r2SCAN meta-GGA run on Pd₆Au₃H (space group Pmmn, no. 59) finished: D_calc = 14.01 g/cc, energy relative to the most stable decomposition products = 50 meV/atom, atomization energy per atom = 3.76 eV per atom, Fermi-level density of states = 0.86 per eV per atom
r2SCAN meta-GGA run on LiTiAl₆ (space group P4/mmm, no. 123) finished: rigidity modulus = 62 GPa, elastic modulus = 153 GPa
r2SCAN+rVV10 run on K₂MoTeF₁₂ (space group P1, no. 1) finished: D_calc = 3.76 g/cc, energy relative to the most stable decomposition products = 2 meV/atom, atomization energy per atom = 4.06 eV per atom
DFT (PBEsol) run on BaNi₂B₂ (space group Cmcm, no. 63) finished: calculated energy band gap = 0.0 eV
r2SCAN+rVV10 run on PdSeS (space group P2₁2₁2₁, no. 19) finished: rigidity modulus = 24 GPa, elastic modulus = 62 GPa
DFT-LDA run on HfPt₅Sn (space group P4/mmm, no. 123) finished: formation energy = -0.8 eV per atom
r2SCAN+rVV10 run on B-Ta₂O₅ (space group C2/c, no. 15) finished: formation energy = -3.1 eV per atom [measured: Ta2O5 (phase not stated): formation enthalpy = -2060 kJ/mol]
HSE06 hybrid DFT run on RbSnBr₂Cl (space group Pnma, no. 62) finished: calculated min. direct gap = 1.78 eV, calculated band gap in the presence of spin-orbit coupling = 1.57 eV, D_calc = 3.68 g/cc, energy relative to the most stable decomposition products = 9 meV/atom
r2SCAN+U run on La₂MoO₆ (space group C2/c, no. 15) finished: average volume per atom = 15 Å3/atom [measured: La2MoO6 (I-42m): volume = 14.85 Å³/atom (diffraction)]
r2SCAN meta-GGA run on CeZr₃C₂N₂ (space group R-3m, no. 166) finished: D_calc = 7.18 g/cc, energy relative to the most stable decomposition products = 16 meV/atom, atomization energy per atom = 7.17 eV per atom, Fermi-level density of states = 0.33 per eV per atom
r2SCAN meta-GGA run on Sc₂AlN (space group P6₃/mmc, no. 194), neutral vacant aluminum site (Va_Al) finished: change in net magnetic moment per vacancy = 1.31 μ_B
HSE06 hybrid DFT run on cubic perovskite LaAlO₃ finished: calculated min. direct gap = 5.03 eV, calculated band gap in the presence of spin-orbit coupling = 4.87 eV, D_calc = 6.59 g/cc, energy relative to the most stable decomposition products = -40 meV/atom [measured: LaAlO3 (R-3c): band gap = 5.6 eV (single crystal, optical measurement); LaAlO3 (perovskite, R-3c): density = 6.532 g/cm³ (from unit-cell volume)]
r2SCAN meta-GGA run on BeCO3 (space group R-3c) finished: average volume per atom = 7 Å3/atom
r2SCAN+rVV10 run on Mg6SbAsN2 (space group P4/mmm) finished: net magnetization = 0.0 μ_B/atom
HSE06 hybrid DFT run on VAlGe (space group Fdd2) finished: calculated energy band gap = 0.0 eV
HSE06 hybrid DFT run on Al₇C₃N₃ (space group P6₃mc, no. 186) finished: calculated energy band gap = 0.0 eV
r2SCAN+U run on Ti₂NbO₆ (space group P4₂/mnm, no. 136) finished: average volume per atom = 11 Å3/atom
r2SCAN meta-GGA run on LiMg₂Hf₄B₁₂H (space group R3m, no. 160) finished: average volume per atom = 10 Å3/atom
the Bethe-Salpeter equation (on r2SCAN's bands) run on ZrW2O8 (space group P213), gap: HSE06 finished: BSE binding energy of the lowest singlet exciton = 1.612 eV, splitting between the lowest singlet and the first non-dark singlet = 29 meV
r2SCAN meta-GGA run on Ca₈Ga₁₅AlO₃₂ (space group Pm, no. 6) finished: average volume per atom = 10 Å3/atom
r2SCAN+rVV10 run on Y₅Al₃Se₁₂ (space group Ia-3d, no. 230), neutral vacant selenium site (Va_Se), Se-rich limit finished: E_form = 3.2 eV
r2SCAN+U run on La₇Ni₈AuO₁₆(O₂)₈ (space group P1, no. 1) finished: net magnetization = 0.0 μ_B/atom
RPA, on RPBE's structures run on Hf₂Ta₂C₃N(001) slab (space group P4/mmm, no. 123), sites: 1 finished: H adsorption energy (RPA) = -0.16 eV, N adsorption energy (RPA) = 0.09 eV, adsorption energy difference (H minus N) in the random phase approximation = -0.25 eV
DFT-LDA run on OsRh₁₅Ge₈ (space group Pm, no. 6) finished: net magnetization = 0.0 μ_B/atom